We ran DFT (LDA) on a neutral vacancy on the Mo sublattice (VMo) (15-fold site) in Mo₄Cr₃ [P6/mmm] (28-atom host supercell, Cr-rich regime) (remark: doubtful: it includes the strain energy of another functional's geometry) and found that its E_f is 4.47 eV. When a substitutional N impurity at the C site (NC) (next to 3 Ta and 3 Ti) in Ti₂TaAlC₂ [P-3m1] (1 out of 16) is calculated with DFT-PBEsol (remark: doubtful), the ΔE_sub is -1.41 eV. When the (111) surface of Cs₂PoAt₆ [Fm-3m] (film thickness 6.9 Å) is calculated with DFT-PBEsol, the ionization potential is 5.42 eV. We ran DFT-r2SCAN on Sc₂ZnAl₃ [Pmm2] and found that its density of electronic states g(E) within roughly 0.4 eV on either side of the Fermi level is 0.451 states/eV per atom. We ran DFT-PBEsol on MoNbAs₃ [C2/m] and found that its density of electronic states g(E) within roughly 0.4 eV on either side of the Fermi level is 0.461 states/eV per atom. When the (010) surface of CsK₄H₅ [C2/m] (film thickness 8.1 Å) is calculated with WC, the ionization potential is 3.00 eV. When a neutral vacancy on the Ga sublattice (VGa) (site 1 of 3) in InGa₃N₂As₂ [Pm] (relative to the pure elements, supercell of 32 atoms) is calculated with DFT-PBEsol, the E_f is 1.46 eV. We ran rSCAN on the (100) surface of Ba₂MgB₂S₆ [C2/m] (film thickness 9.9 Å) and found that its conduction band minimum below the vacuum level is 2.34 eV. We ran MACE-MPA-0 (machine-learned potential) on the (100) surface of Cs₂MgI₄ [I4/mmm] (film thickness 14.5 Å) and found that its specific surface energy is 0.13 J/m². When Ni substituting for S (site 3 of 3) in HfS3 [P21/m] (4.17% Ni) is calculated with DFT (LDA), the calculated largest eigenvalue gap in the neighborhood of the Fermi level is 0.741 eV and the calculated E_gap (HOMO-LUMO) is 0.741 eV. Experiment gives undoped HfS3 (ZrSe3 type, P21/m) an optical gap of 2.8 eV (optical absorption). When Hf₂ZrTiO₈ [Pm] is calculated with DFT-PBEsol, the a is 5.506 Å, the b is 3.273 Å, the lattice constant c is 6.376 Å and the conventional unit-cell parameter β is 93.90 deg. We ran DFT (LDA) on the (010) surface of Ti₃C₂N [Immm] (film thickness 8.5 Å) and found that its density of electronic states g(E) within roughly 0.2 eV on either side of the Fermi level is 0.230 states/eV per atom. When the (100) surface of CsHIF₇ [P-1] (film thickness 10.2 Å) is calculated with DFT-r2SCAN, the ionization potential is 7.76 eV. When a neutral vacancy on the Ir sublattice (VIr) in IrNiCu₂Al₄ [Cmm2] (32-atom host supercell) is calculated with DFT-PBEsol, the density of electronic states g(E) within roughly 0.4 eV on either side of the Fermi level is 0.309 states/eV per atom. We ran DFT (LDA) on a substitutional Cu impurity at the Ni site (CuNi) in MnNiN₂ [I-42d] (1 out of 8) and found that its density of electronic states g(E) within roughly 0.4 eV on either side of the Fermi level is 0.698 states/eV per atom. We ran DFT-PBEsol on the (100) surface of CuGe₂As₃ [Imm2] (film thickness 4.0 Å) and found that its calculated smallest valence-to-conduction band gap at the same k-point is 0.408 eV. We ran rSCAN on a substitutional Ge impurity at the Si site (GeSi) in Hf₃Si [Pm-3n] (25% Ge doping) and found that its density of electronic states g(E) within roughly 0.4 eV on either side of the Fermi level is 0.992 states/eV per atom. We ran r2SCAN+rVV10 on a substitutional Ag impurity at the Sb site (AgSb) in tetradymite-type Sb₂SeTe₂ [R-3m] (1 out of 14) and found that its calculated largest eigenvalue gap in the neighborhood of the Fermi level is 0.372 eV and its calculated E_gap (HOMO-LUMO) is 0.000 eV. Experimentally, undoped Sb2SeTe2 (R-3m) has a band gap of 0.34 eV (296 K, optical transmission). We ran DFT-r2SCAN on a sheet of VPO5 [P4/nmm] (2 layers) and found that its average electron effective mass is 2.16 m0. When the (110) surface of WCr₄ [I4/m] (film thickness 13.7 Å) is calculated with DFT (LDA), the density of electronic states g(E) within roughly 0.2 eV on either side of the Fermi level is 0.824 states/eV per atom. When Hg₅SeTe₄ [Cm] is calculated with M08-HX, the calculated largest eigenvalue gap in the neighborhood of the Fermi level is 2.152 eV and the calculated E_gap (HOMO-LUMO) is 2.152 eV. When a neutral vacancy on the Al sublattice (VAl) in Nb₂Mo₄IrAl [Pm] (32-atom host supercell) is calculated with DFT (LDA), the density of electronic states g(E) within roughly 0.4 eV on either side of the Fermi level is 1.019 states/eV per atom. When the (101) surface of Gd₂O₂Te (gadolinium oxytelluride) [I4/mmm] (film thickness 3.7 Å) is calculated with DFT-PBEsol, the conduction band minimum below the vacuum level is 2.33 eV. We ran MACE-MPA-0 (machine-learned potential) on Ag3Br2Cl2 [P-1] and found that its heat of formation is -0.50 eV per atom.